crystal, space group, functional, cell volume per atom [Å3/atom], observed
TlPbCuAs2S5, P-1, r²SCAN+rVV10, 23.0, -
monoclinic In2Sn3S7, "P21/m, No. 11", r²SCANh, 23.1, -
rocksalt MgS, -, r²SCAN, 17.5, volume = 17.61 Å³/atom (diffraction)
cubic Ti4Rh7Si6, "Im-3m, No. 229", r²SCAN, 14.1, -
triclinic Cu3Ta2O8, "P-1, No. 2", r²SCAN+U, 11.5, -
tetragonal CuAl2PSe2, "I-4m2, No. 119", HSE06, 21.4, -
rhombohedral MgCrF6, "R-3, No. 148", r²SCAN+U, 12.0, volume = 12.29 Å³/atom (diffraction)
orthorhombic Si2Te, "Cmcm, No. 63", r²SCAN+D4, 26.0, -
CuAg7, P4/mmm, r²SCAN+rVV10, 16.3, -
orthorhombic Cu2MnTe3, "Imm2, No. 44", r²SCAN, 26.7, -
orthorhombic La3ZnO, "Imma, No. 74", r²SCAN, 25.2, -
tetragonal BaMgSb2, "I4/mmm, No. 139", r²SCAN+rVV10, 32.0, -
orthorhombic Zn4Ge2O7(O3), "Imm2, No. 44", r²SCAN, 14.4, -
rhombohedral Sb2Te3, "R-3m, No. 166", optB86b-vdW, 32.6, volume = 31.24 Å³/atom (diffraction)
Os2Ge3, P-4c2, r²SCAN, 15.5, volume = 15.02 Å³/atom (diffraction)
orthorhombic TiWB2, "Amm2, No. 38", r²SCAN, 10.2, -
tetragonal Sc4Co3Al16, "P4/mmm, No. 123", r²SCAN, 16.2, -
tetragonal Al11Se16, "P-4m2, No. 115", r²SCAN, 21.7, -
tetragonal Y4RuIn3, "P4/mmm, No. 123", r²SCAN, 24.7, -
orthorhombic Zr3SiC, "Cmcm, No. 63", r²SCAN, 17.3, -
orthorhombic InAsTe, "Pnma, No. 62", rev-vdW-DF2, 30.2, -
monoclinic MgTeO4, "P21/c, No. 14", r²SCAN+rVV10, 11.1, -
orthorhombic Ca5Sb2Te2, "Cmce, No. 64", HSE06, 31.6, -
monoclinic BaZr2O5, "C2/m, No. 12", r²SCAN, 15.2, -